Computed values

## fcc Fe (Fm-3m)
GGA-PBE results
remark: not the ground state
DOS near EF (about ±0.2 eV): 1.480 states/eV per atom
average Fermi velocity: 3.770 10⁵ m/s
electron spin polarization in an energy window around EF: 15.13 %
G_Hill: 138.1 GPa
Young's modulus (Voigt–Reuss–Hill average): 340.0 GPa
c11: 334.2 GPa
expt.: Young's modulus 120 GPa (austenite (fcc), 1185 K, dynamic technique), C11 154 GPa (fcc, 1428 K); Fe (α bcc, Im-3m): shear modulus 82 GPa

## rhombohedral perovskite BiAlO3
DFT-LDA results
average electron effective mass: 0.37 m_e

## InScPI (P4mm)
LDA (VWN) results
calculated band gap: 0.00 eV

## GeSb2Te4, freestanding sheet
GGA-PBE results
calculated direct band gap: 0.561 eV

## ordered TiSi0.5Ge1.5 (C222)
GGA-PBE results
average volume per atom: 15.8 Å³/atom

## ordered Cd0.5Zn0.5Te (P3m1), (0001) plane strained biaxially by -1%
GLLB-SC results
hole effective mass mh* harmonically averaged over directions: 0.239 m_e

## LiNbO3-type TiFeO3
GGA-PBEsol results
net magnetization: 0.80 μ_B/atom

## ordered Zn0.25Cd0.75Te (P-43m)
PET-OMat-S (machine-learned potential) results
average volume per atom: 34.5 Å³/atom

## ordered AlTe0.25Se0.5S0.25 (P3m1)
PBE+D3(BJ) results
average electron effective mass: 0.62 m_e

## RbPb2I5 (I4/mcm)
r2SCAN+D3(BJ) results
hole effective mass mh* harmonically averaged over directions: 0.953 m_e

## FePb2TaO6 (Pmna)
GGA-PBEsol results
remark: not the ground state; doubtful
energy relative to the ordered C2/m structure: -14.13 meV/atom

## CuAlAs2P2 (C2)
GGA-PBEsol results
formation energy: -0.10 eV atom⁻¹

## rhombohedral Bi (R-3m), (0001) plane strained biaxially by -0.5%
vdW-DF results
average volume per atom: 40.9 Å³/atom
expt.: unstrained Bi (R-3m): volume 35.38 Å³/atom (diffraction)

## ordered GaP0.5As0.25Sb0.25 (Cm)
DFT-LDA results
average volume per atom: 22.2 Å³/atom

## ordered Si0.5Ge0.4Sn0.1 (R3m), under an applied pressure of 2 GPa
GFN1-xTB (tight binding) results
DOS near EF (about ±0.2 eV): 0.079 states/eV per atom

## PbRuO3 (Pm-3m)
DFT-LDA results
remark: doubtful
average volume per atom: 11.9 Å³/atom